{"formula": "RbCd2ScBr8 (rubidium cadmium scandium bromide)", "sg": "#12", "xc": "r2SCAN+rVV10 shifted to the HSE06 gap", "onset of direct absorption at 1 per μm [eV]": 3.91, "calculated onset above band gap [eV]": 0.33, "onset of direct absorption at 10 per μm [eV]": 4.42, "direct absorption at 589 nm [per μm]": 0.00, "efficiency of an ideal solar cell 0.5 μm thick by direct absorption [%]": 0.2}
{"formula": "C14H15Br2NO", "sg": "#2", "xc": "r2SCAN+rVV10 shifted to the HSE06 gap", "onset of direct absorption at 1 per μm [eV]": 4.93, "calculated onset above band gap [eV]": 0.15, "onset of direct absorption at 10 per μm [eV]": 5.15, "direct absorption at 589 nm [per μm]": 0.00, "efficiency of an ideal solar cell 0.5 μm thick by direct absorption [%]": 0.0}
{"formula": "Au4In3Sb3", "sg": "P3m1", "xc": "r2SCAN", "width of hyperbolic range [eV]": 0.00, "mean interband ε2 from 800 to 2500 nm": 71}
{"formula": "C4H4CdN10", "sg": "#60", "xc": "r2SCAN+rVV10 shifted to the HSE06 gap", "refractive index at long wavelengths": 2.33, "electronic permittivity": 5.45, "refractive index at 589 nm": 5.56, "birefringence at long wavelengths": 0.136, "birefringence at 589 nm": 2.877, "onset of direct absorption at 1 per μm [eV]": 1.77}
{"formula": "intermetallic NiPtZnIn", "sg": "#216", "xc": "r2SCAN", "states at the Fermi level [per eV per atom]": 0.46}
{"formula": "BiSb3Te6", "sg": "#8", "xc": "r2SCAN+rVV10 shifted to the HSE06 gap", "refractive index at long wavelengths": 5.82, "electronic permittivity": 33.9, "refractive index at 589 nm": 6.21, "birefringence at long wavelengths": 0.470, "birefringence at 589 nm": 2.164, "onset of direct absorption at 1 per μm [eV]": 0.71}
{"formula": "In4P4SZn", "sg": "#160", "xc": "r2SCAN+rVV10", "gap slope with pressure [meV/GPa]": 48.3, "calculated gap slope with log volume [eV]": -3.40, "calculated least direct gap slope with log volume [eV]": -3.40, "hydrostatic bulk modulus [GPa]": 70.5}
{"formula": "intermetallic Ba3Ga2Al4", "sg": "#12", "xc": "r2SCAN", "reflectance (450 nm) [%]": 48, "reflectance (550 nm) [%]": 47, "reflectance (633 nm) [%]": 45, "reflectance (650 nm) [%]": 45}
{"formula": "Ba2Ca2Bi2Se", "sg": "I4/mmm", "xc": "r2SCAN+rVV10", "volume [Å³ per atom]": 37.7}
{"formula": "Tl3ErBi2S6 (thallium erbium bismuth sulfide)", "sg": "#12", "xc": "r2SCAN+rVV10 shifted to the HSE06 gap", "remark": "4f levels left out", "calculated onset above band gap [eV]": 0.64, "onset of direct absorption at 10 per μm [eV]": 2.56, "direct absorption at 589 nm [per μm]": 0.57, "efficiency of an ideal solar cell 0.5 μm thick by direct absorption [%]": 13.0}
{"formula": "PdPt2B", "sg": "Cmcm", "xc": "r2SCAN", "reflectance (450 nm) [%]": 51, "reflectance (550 nm) [%]": 58, "reflectance (633 nm) [%]": 62, "reflectance (650 nm) [%]": 63}
{"formula": "K2PtCl6-type Cl6Rb2Ti", "expt.": "volume 27.13 Å³/atom (diffraction)", "xc": "r2SCAN+rVV10", "volume [Å³ per atom]": 26.5}